Computed values

formula & symmetry & system & experiment & theory & remark & result \\
\hline
FeCo2Al8 & Immm & - & - & GGA-PBEsol & not the ground state & theoretical band gap 0.00 eV \\
Hf3TiSe5Te3 & P3m1 & Cl substituting for Se (site 5 of 5), 20% Cl & - & HSE06+D3(BJ) & - & DOS within ~0.4 eV of EF 0.312 states/eV per atom \\
(1 0 1)-oriented Mg4AgGa5 surface & P4/mmm & 6.0 Å thick & - & DFT-LDA & doubtful & DOS within ~0.2 eV of EF 0.315 states/eV per atom \\
Pt2Ga3 & C2/m & - & Pt2Ga3 (P-3m1): volume = 15.95 Å³/atom (diffraction) & HSE06 hybrid DFT & - & atomic volume 16.4 A^3/atom \\
(10-10)-oriented NiAs-type nickel polonide surface & - & 10.8 Å thick & - & HSE06 hybrid DFT & - & theoretical band gap 0.00 eV \\
Hf2Ge & I4/mcm & Ti on the Hf site, 1 in every 16 substituted & - & rev-vdW-DF2 & doubtful: it includes the strain energy of another functional's geometry & ΔE_sub 0.31 eV \\
La3UAs4 & Pm-3m & - & - & SevenNet-0 (machine-learned potential) & - & G_Hill 28.80 GPa; Young's modulus (Voigt–Reuss–Hill average) 75.09 GPa; highest phonon frequency at q = 0 for the cell used in the calculation 143.8 1/cm; enthalpy of mixing ΔH_mix from the Fm-3m end members UAs and LaAs 32.67 meV/atom; ν_VRH 0.304; longitudinal wave velocity of the polycrystalline aggregate 3.818 km/s \\
ScMo5 & Cmmm & - & - & MACE-MPA-0 (machine-learned potential) & - & atomic volume 16.3 A^3/atom \\
Zr5In2Sn & I4/mcm & Pb on the In site, 1 in every 8 substituted & - & GGA-PBEsol & - & ΔE_sub -0.12 eV \\
TaMo3Se4Te4 & P1 & neutral Te antisite on the Se site (site 2 of 4), supercell of 24 atoms & - & HSE06 hybrid DFT & - & DOS within ~0.4 eV of EF 0.172 states/eV per atom \\
Mg2La & P63/mmc & - & - & r2SCAN meta-GGA & - & unit-cell parameter a 6.231 Å; unit-cell edge length c 10.13 Å \\
Cu3Si & Pm-3m & (111) surface, 8.3 Å film & - & GGA-PBEsol & - & WF 4.98 eV \\